optB86b-vdW run on CuSnF8 [Cmmm] finished: volume per atom = 14.5 Å³ per atom
r²SCAN run on Pr2O2(O2) [C2/c] finished: volume per atom = 15.1 Å³ per atom [lab value: Pr2O2(O2) (Fm-3m): volume = 13.08 Å³/atom (diffraction)]
r2SCAN+U run on MnCrF6 [P2/m] finished: volume per atom = 13.4 Å³ per atom
r2SCAN+rVV10 run on Tl2Cd3Te4 [C2/c] finished: volume per atom = 33.9 Å³ per atom
r2SCAN+rVV10 run on NaSbSe2 [P4_122] finished: volume per atom = 26.3 Å³ per atom
r²SCAN run on LiMnAuAl [F-43m] finished: volume per atom = 14.9 Å³ per atom
r2SCAN+U run on MoOF2 [Cc] finished: volume per atom = 13.2 Å³ per atom
r2SCAN+rVV10 run on BiXeBr3 [Fd-3m] finished: volume per atom = 43.7 Å³ per atom
r²SCAN run on ThVO4F [P2_1/c] finished: volume per atom = 14.4 Å³ per atom
r2SCAN+rVV10 run on defect chalcopyrite HgGa2S4 [I-4] finished: volume per atom = 22.4 Å³ per atom [lab value: volume = 22.21 Å³/atom (diffraction)]
r2SCAN+rVV10 run on KAlH4P4O14 [P-1] finished: volume per atom = 10.9 Å³ per atom
r2SCAN+D4 run on Ag3BiS3 [R3m] finished: volume per atom = 21.4 Å³ per atom
r2SCAN+rVV10 run on KAg2NbSe4 [I-42m] finished: volume per atom = 27.2 Å³ per atom
r²SCAN run on CaAl2O4 [P2_1/m] finished: volume per atom = 10.8 Å³ per atom [lab value: CaAl2O4 (P21/c): volume = 12.76 Å³/atom (diffraction)]
vdW-DF3-opt2 run on AgAu3O4 [P-1] finished: volume per atom = 14.6 Å³ per atom
GGA-PBE run on Zr2Mn3Sn [R-3m] finished: volume per atom = 16.8 Å³ per atom